Computed values

monoclinic Fe4Mn13La2B2 (C2/m) was studied in PBE, where its a equals 9.708 angstrom, its unit-cell edge length b equals 8.881 angstrom, its lattice parameter c equals 6.521 angstrom and its β (conventional cell) equals 98.80 degrees.
Cu3Au-type Ir3Ta (+2.25% biaxial strain in the (001) plane) was studied in r²SCAN, where its density ρ equals 20.59 g/cc, its mean distance to the closest neighbouring atom equals 2.767 angstrom, its min. Ir–1NN distance equals 2.767 angstrom, its maximum first-shell Ir–neighbour separation r_max equals 2.823 angstrom and its lattice strain Δd/d0 of the (001) planes equals -1.845 %. In experiments on unstrained Ir3Ta (Pm-3m), the density is 20.6 g/cm³ (approximate).
orthorhombic In2Ir (Fddd) (-1.6% biaxial strain in the (010) plane) was studied in SevenNet-0 (machine-learned potential), where its cell volume per atom equals 20.4 Å3/atom.
tetragonal CuRbO (I4/mmm) was studied in SevenNet-l3i5 (machine-learned potential), where its cell volume per atom equals 22.6 Å3/atom. In the lab, it shows a volume of 22.04 Å³/atom (diffraction).
Within optB88-vdW, orthorhombic Al4CuRu (Cmmm) (-1.5% biaxial strain in the (100) plane, other dimensions held) is found to have a DOS near EF (about ±0.2 eV) of 0.359 states/eV per atom, a strain energy of 6.232 meV/atom and an average in-plane normal stress (+ tensile, − compressive) of -4.826 GPa.
Within PBE, cubic CuNi2Mo (Fm-3m) is found to have a DOS near EF (about ±0.2 eV) of 1.041 states/eV per atom and an average band velocity magnitude at EF of 2.046 10⁵ m/s.
cubic Cs3P (Fm-3m) (at 2 GPa) was studied in r²SCAN+SOC, where its cell volume per atom equals 37.3 Å3/atom.
Within MACE-MPA-0+D3(BJ) (machine-learned potential), CsPbFBr2 (P4/mmm) (-0.75% uniaxial strain along [110]) is found to have a cell volume per atom of 35.5 Å3/atom.
Within mBJ, tetragonal Ti2SrGeO6 (P4/mmm) (at 2 GPa) (remark: doubtful) is found to have an orientationally averaged effective hole mass (harmonic average) of 1.417 m_0.
Within HSE06@PBE, fluorite CdF2 (at 3 GPa) is found to have a calculated band gap of 5.17 eV. When CdF2 (Fm-3m) at ambient pressure is measured, the band gap is 8.0 eV (approximate value).
Within PBE, monoclinic Hg2Pb2SeTe3 (Cm) is found to have a density ρ of 7.338 g/cc, a mean distance to the closest neighbouring atom of 2.847 angstrom, an a of 16.08 angstrom, a unit-cell edge length b of 4.585 angstrom, a lattice parameter c of 7.944 angstrom and a β (conventional cell) of 99.33 degrees.
Within PBEsol, Ba2Fe4P3Br3 (Amm2) (+3% uniaxial strain along [100], other dimensions held) (remark: doubtful) is found to have a strain energy of 5.069 meV/atom.
trigonal VReS2Se2 (P3m1) was studied in PBE+D3(BJ), where its formation energy per atom equals -0.57 eV atom⁻¹.
Within PBE, Ga2TeS (Ima2) (-0.75% biaxial strain in the (001) plane) is found to have a maximum first-shell S–neighbour separation r_max of 2.334 angstrom and a lattice strain Δd/d0 of the (001) planes of 1.282 %.
Within PBEsol, C-type Lu2Si2O7 is found to have an orientationally averaged effective hole mass (harmonic average) of 2.598 m_0.
rhombohedral AlScO3 (R3m) was studied in PBE, where its bulk modulus B0 equals 192 GPa. When AlScO3 (orthorhombic perovskite, Pnma) is measured, the bulk modulus is 218 GPa (298 K).
VTaO4 (I-4m2) (spins ferromagnetic) was studied in PBEsol, where its a equals 3.873 angstrom, its lattice parameter c equals 9.656 angstrom, its density ρ equals 6.784 g/cc and its mean distance to the closest neighbouring atom equals 1.975 angstrom.
tetragonal AuSbS2 (P4mm) (+2.4% uniaxial strain along [110]) was studied in PBE+D3(BJ) (remark: doubtful), where its strain energy equals 4.845 meV/atom.
beta-Ag2Te (P2_1/c) was studied in SevenNet-0 (machine-learned potential), where its Voigt–Reuss–Hill shear modulus equals 11.09 GPa, its E_Hill equals 30.96 GPa, its Poisson's ratio (Voigt–Reuss–Hill average) equals 0.395, its polycrystalline longitudinal sound velocity equals 2.816 km s⁻¹, its transverse acoustic velocity vT in polycrystalline form equals 1.172 km s⁻¹ and its Debye temperature from elastic constants equals 137.8 K. When it is measured, the Debye temperature is 150 K (α, monoclinic, 80 K).
Within PBEsol, Heusler Co2MnSi (Fm-3m) is found to have a density ρ of 7.694 g/cc, a mean distance to the closest neighbouring atom of 2.415 angstrom, an a of 5.577 angstrom and a Si-site bond length averaged over the 8 nearest neighbours of 2.415 angstrom. Experimentally, it has a = 5.654 Å (L2_1 Heusler).
Within r²SCAN, monoclinic RuTiW2O8 (P2/m) is found to have a DOS near EF (about ±0.4 eV) of 0.406 states/eV per atom.
Within PBE, cubic Ga2Co9Fe12B6 (Fm-3m) is found to have an a of 10.55 angstrom.
trigonal LuYLa2O6 (P3m1) was studied in WC, where its effective mass of electrons equals 1.68 m_0.
Within SevenNet-l3i5 (machine-learned potential), tetragonal GaNiMn2N (P4/mmm) (+3.6% shear strain between [001] and [100]) is found to have a strain energy of 1.485 meV/atom and a stress in shear of 1.204 GPa.